DFT results

compound	symmetry	theory	calculated band gap [eV]	experiment
CdVO3Cl	Pnma	r2SCAN+rVV10	2.95	-
CuSiAsTe	R3m	HSE06+D3	0.00	-
LuTa3O9	P21/m	DFT-HSE06	4.98	-
Cu6InO8	Fm-3m	DFT-r2SCAN	0.00	-
pyrochlore Lu2Sn2O7	-	DFT-r2SCAN	3.47	-
CsBaBr3	R3c	DFT-HSE06	5.64	-
Na2MnSiO4	Pc	DFT-HSE06	3.97	-
BaAl2O4	P6322	DFT-HSE06	5.64	BaAl2O4 (P63): optical gap = 6.5 eV (roughly, at 10 K, by ultraviolet excitation spectroscopy, on a powder)
Ca3Al3N5	P-1	DFT-HSE06	3.81	-
ZrRhSi	Pnma	DFT-r2SCAN	0.00	band gap = 0 eV (Co2P type, a metal, no gap)
Tl2GeSe3	P-1	DFT-HSE06	1.60	band gap = 1.7 eV (triclinic)
Y2BeO4	Pnma	DFT-HSE06	5.77	-
SnGe2Si	I-42d	DFT-HSE06	0.97	-
Zr3TiSn4O12	Pm	r2SCANh	3.32	-
K3Tl(TeO3)2	P-3	DFT-HSE06	3.97	-
Ti3C2P	P63/mmc	DFT-r2SCAN	0.00	-
α-B6O	-	DFT-r2SCAN	2.13	-
SrPdTeO6	P312	DD-RSH-CAM with spin-orbit coupling	4.94	-
Ge5Te6	R-3m	HSE06+D3	0.00	-
zircon-type ZrSiO4	-	DFT-HSE06	6.49	band gap = 7.1 eV (estimate from synchrotron-excited luminescence spectra)
Al2Se3	Cc	DFT-HSE06	2.91	band gap = 3.1 eV
K4Ta3NbO12	R-3m	DFT-r2SCAN	2.41	-
KLi2As	Pmmn	G0W0 with spin-orbit coupling	1.90	-
Ge2SeS	P21/m	DFT-HSE06	1.52	Ge2SeS (alloy, Pnma): band gap = 1.38 eV (polarised absorption and photoreflectance)
CeMg(PO4)2	I-4m2	DFT-HSE06	3.42	-
Pd4Au3	Immm	DFT-PBEsol	0.00	-
Sc3AuO	I4/mcm	r2SCAN+rVV10	0.00	-
X2-Sc2SiO5	-	an optimally tuned hybrid	7.45	-
LaSnO	P4/nmm	DFT-HSE06	0.00	-
Pb2ZrTiO6	I4mm	r2SCANh	3.36	-
HfTiN	Cmmm	DFT-r2SCAN	0.00	-
RbCO2N5	Cc	DFT-HSE06	4.19	-